Within r²SCAN, Sr3Ni6Sb4As2 in Immm is found to have a calculated band gap of 0.0 eV.

Within HSE06, W3IrB3 in Cmcm is found to have a calculated band gap of 0.0 eV.

Sb4SeS6 in P2 was studied in DD-RSH-CAM with spin-orbit coupling, where its calculated band gap equals 1.4 eV.

GdAu3O6 in C2/c was studied in HSE06, where its calculated band gap equals 2.9 eV.

Within r²SCAN, Rb2K3TlCd2Ga2Se8 in P21 is found to have a calculated band gap of 2.6 eV.

FeZnGaGe in P42nm was studied in HSE06, where its calculated band gap equals 0.1 eV.

Within HSE06, HgH2PO4 in P21/c is found to have a calculated band gap of 4.5 eV.

Within DD-r2SCANH with spin-orbit coupling, CaZnF4 in I41/a is found to have a calculated band gap of 11.2 eV.

LaSbTe3 in R3m was studied in HSE06, where its calculated band gap equals 1.0 eV.

Experiment gives Ga2Te5 (I4/m) a smallest direct gap of 1.36 eV (film, optical absorption corrected for scattering). Within r2SCAN+rVV10, Ga2Te5 in P4/mcc is found to have a calculated band gap of 0.0 eV.

Al2Zr3O6(BO3)2 in R-3 was studied in HSE06, where its calculated band gap equals 4.8 eV.

Rb3Sc(PO4)2 in P-3m1 was studied in HSE06, where its calculated band gap equals 6.2 eV.